DFT results

| formula | symmetry | case | functional | remark | result | expt. |
|---|---|---|---|---|---|---|
| alpha-cadmium indium selenide | - | - | DFT-PBE | - | theoretical largest eigenvalue gap in the neighborhood of the Fermi level 0.868 eV; theoretical occupied-unoccupied gap 0.868 eV | band gap = 1.55 eV (α, indirect, photoconductivity) |
| trigonal Al₂NP(112̄0) surface | P3m1 | film thickness 8.7 Å | DFT-PBEsol | - | valence band maximum below the vacuum level 5.08 eV | - |
| tetragonal Li₂ClBr | P4/mmm | Mg dopant on a Li site (next to 2 Br and 4 Cl), 1 out of 16 | DFT-PBE | - | substitutional energy 2.75 eV | - |
| orthorhombic CsRbSiBrI₅(010) surface | Imm2 | film thickness 7.9 Å | DFT (LDA) | - | E_vac − E_CBM 5.31 eV | - |
| trigonal MgCd₂Te₃(112̄0) surface | P3m1 | film thickness 4.7 Å | HSE06@PBE | - | theoretical minimum direct energy gap 2.884 eV | - |
| orthorhombic Rb₂Se₃(110) surface | Cmc2₁ | film thickness 12.5 Å | DFT-PBEsol | - | mean distance to the closest neighbouring atom 2.784 Å; film thickness measured between the outermost atomic centers 11.51 Å; minimum distance between any two atoms 2.379 Å | - |
| FeSi-type osmium monosilicide(001) surface | - | film thickness 9.5 Å | DFT-r2SCAN | doubtful: it includes the strain energy of another functional's geometry | surface formation energy 2.94 J m-2 | - |
| Ag9InSnSb | P4mm | neutral Ag vacancy (next to 8 Ag, 2 In and 2 Sn), 24-atom cell | DFT-PBE | - | DOS within ~0.4 eV of EF 0.339 states/eV per atom | - |
| monoclinic Sn₃Ge₃SeS₂Te₃(010) surface | Cm | film thickness 12.4 Å | DFT-PBEsol | - | E_vac − E_CBM 4.06 eV | - |
| GeSc2Se2Te2 | Imm2 | (100) surface, 11.2 Å film | PET-OMAD-S+D3(BJ) (machine-learned potential) | - | surface formation energy 0.54 J m-2 | - |
| TaWMo | - | (100) film, film thickness ~8 Å, plane indexed on the ordered lattice | DFT-r2SCAN | - | DOS within ~0.2 eV of EF 0.911 states/eV per atom | - |
| hexagonal Mo₂Ni₃P(101̄0) surface | P6₃/mmc | film thickness 12.2 Å | DFT (LDA) | doubtful: it includes the strain energy of another functional's geometry | surface formation energy 3.16 J m-2 | - |
| epsilon-dititanium nitride | P4₂/mnm | neutral N vacancy, simulation box of 24 atoms | DFT-r2SCAN | - | DOS within ~0.4 eV of EF 0.559 states/eV per atom | - |
| monoclinic CdSb₄ | P2₁/c | - | PET-MAD-S 1.6 (machine-learned potential) | - | V/N 32.7 A^3/atom | - |
| CoNiSi2 | Pmc21 | (010) surface, 11.5 Å film | rev-vdW-DF2 | - | vacuum work function 4.48 eV | - |
| CoCuSi₂ | - | (010) film, ~11 Å thick, indexed on the ordered crystal's axes, outermost Cu replaced by Au | DFT-r2SCAN | - | vacuum work function 4.22 eV | - |
| tetragonal TiHfCN | P4/mmm | - | DFT-PBEsol | - | c13 111.2 GPa; c33 650.4 GPa; c44 187.6 GPa; ν (Hill average) 0.199; longitudinal sound velocity vl (polycrystalline) 7.481 km s⁻¹; polycrystalline transverse sound velocity 4.584 km s⁻¹ | TiHfCN (alloy, Fm-3m): Poisson's ratio = 0.21 (sound velocity) |
| monoclinic HfPtS₂Se₂ | Pm | sheet, 1 ML | DFT (LDA) | - | mh* (harmonic average over directions) 0.283 m0 | - |
| Ca4AsSbO | I4mm | - | SevenNet-0+D3(BJ) (machine-learned potential) | - | Voigt–Reuss–Hill shear modulus 23.21 GPa; E_VRH 60.61 GPa; c11 98.30 GPa; c12 36.52 GPa; c13 34.09 GPa; c33 69.18 GPa | - |
| W3MoS8 | Pmm2 | - | DFT-r2SCAN | - | theoretical largest eigenvalue gap in the neighborhood of the Fermi level 0.917 eV; theoretical occupied-unoccupied gap 0.917 eV | Mo0.25W0.75S2 (alloy, P63/mmc): band gap = 2.27 eV (1 layer, 300 K, scanning tunnelling spectroscopy) |
| Al4PAs3 | Cm | (010) surface, 6.0 Å film | PBE0@PBE | - | E_vac − E_CBM 3.86 eV | - |
| monoclinic Ga₄Al₃As₇ | Cm | neutral Al on the As site (site 3 of 7), simulation box of 42 atoms | HSE03 | - | theoretical largest eigenvalue gap in the neighborhood of the Fermi level 0.735 eV; theoretical occupied-unoccupied gap 0.000 eV; largest local spin magnetic moment μ_spin 0.130 μ_B | - |
| rhombohedral InGaSbAs | R3m | - | DFT-r2SCAN | - | theoretical minimum direct energy gap 0.210 eV | - |
| L10 IrV | P4/mmm | (110) surface, 9.6 Å film | DFT-r2SCAN | doubtful: it includes the strain energy of another functional's geometry | surface formation energy 3.20 J m-2 | - |